* FeS6Ta3 (space group P6_322, No. 182), -1% strain applied along the [0001] axis: DFT (PBEsol) volume per atom 15.8 Å³/atom
* WMoCo6 (space group P-6m2), at 5 GPa: DFT (PBEsol) volume per atom 10.9 Å³/atom
* Cd2HfO6Sn (space group R3, No. 146): MACE-MPA-0 (machine-learned potential) lowest zone-center optical phonon frequency (negative if imaginary) 53.19 1/cm
* cubic perovskite strontium titanate, -0.8% strain applied along the [111] axis: rSCAN calculated direct gap Eg,dir 2.599 eV [measured: unstrained SrTiO3 (cubic perovskite, Pm-3m): smallest direct gap = 3.75 eV (Γ-Γ)]
* AuGaPAs (space group Pm): PET-MAD-S 1.6 (machine-learned potential) volume per atom 21.9 Å³/atom
* L10 GaMn, (001) plane strained biaxially by +0.5%: MACE-MPA-0 (machine-learned potential) volume per atom 13.9 Å³/atom
* Na2TaNbO6 (space group P4/mmm), +1.12% shear strain between [001] and [100]: DFT (PBE) (remark: doubtful) me* 0.40 mₑ
* α-germanium nitride, +3.6% strain along the [0001] axis, no transverse cell relaxation: HSE06@PBE calculated electronic band gap 3.40 eV
* MnNi6Pd5 (space group P4/mmm, No. 123): MS2 mean density of states in a window of roughly ±0.4 eV centred on EF 0.867 states/eV per atom, spin polarisation of the electronic states near the Fermi level -49.34 %, largest atomic spin magnetic moment 3.551 Bohr magnetons
* 4H-germanium carbide (space group P6_3mc, No. 186), (0001) plane strained biaxially by +2%: r2SCAN meta-GGA volume per atom 12.4 Å³/atom
* BaO7Si2Zr (space group Imma, No. 74): DFT (PBE) me* 0.87 mₑ
* Al2CuTi (space group R3m, No. 160): PET-OMat-S (machine-learned potential) Voigt–Reuss–Hill shear modulus 37.83 GPa, Young's modulus (Voigt–Reuss–Hill average) 100.9 GPa, elastic modulus C11 140.5 GPa, elastic modulus C12 98.50 GPa, elastic modulus C13 48.01 GPa, elastic modulus C33 246.2 GPa
* ordered Ge0.5Si0.5O2 (space group Cc, No. 9): PBE0@PBE calculated direct gap Eg,dir 6.822 eV
* double perovskite O6Sr2TeZn (space group I4/m, No. 87): PBE+U+D3(BJ) calculated electronic band gap 1.73 eV [measured: O6Sr2TeZn (C2/m): band gap = 4.14 eV (powder, 298 K, diffuse reflectance)]
* CdSe3Zn2 (space group P3m1, No. 156), +1.5% strain applied along the [11-20] axis: r2SCAN meta-GGA volume per atom 24.8 Å³/atom
* SRO (space group Cmcm, No. 63): SevenNet-l3i5 (machine-learned potential) volume per atom 12.5 Å³/atom [measured: SrRuO3 (Pnma): volume = 12.08 Å³/atom (diffraction)]